According to PBEsol+DMFT, orthorhombic Sc₂TiN (space group Immm) (in the unit cell of Sc₂ZrN) has a largest long-lived d-shell local moment in the paramagnetic state of 0.276 μ_B, a maximum equal-time d-shell moment of 1.628 μ_B and a mass enhancement factor of 1.163.
According to PET-OMAD-S+D3(BJ) (machine-learned potential), orthorhombic tridymite (SiO₂) (space group C222₁) (under biaxial strain of +1% in the (100) plane) has a volume per atom of 15 Å^3/atom. In experiments on unstrained SiO2 (C2221), the volume is 15.08 Å³/atom (diffraction).
According to HISS, Co2AlSi (space group Fm-3m) has a DOS near EF (about ±0.2 eV) of 0.183 states/eV per atom, a degree of spin polarisation around EF of 20.40 %, a Voigt–Reuss–Hill shear modulus of 118.8 GPa, a VRH Young's modulus of 300.4 GPa, a stiffness matrix element C11 of 352.4 GPa and a stiffness matrix element C12 of 142.4 GPa.
According to GGA-PBEsol, wurtzite ZnO (space group P63mc) (+2% uniaxial strain along [11-20], other dimensions held) has a strain energy of 2.931 meV per atom and a uniaxial tensile stress (negative in compression) of 3.962 GPa.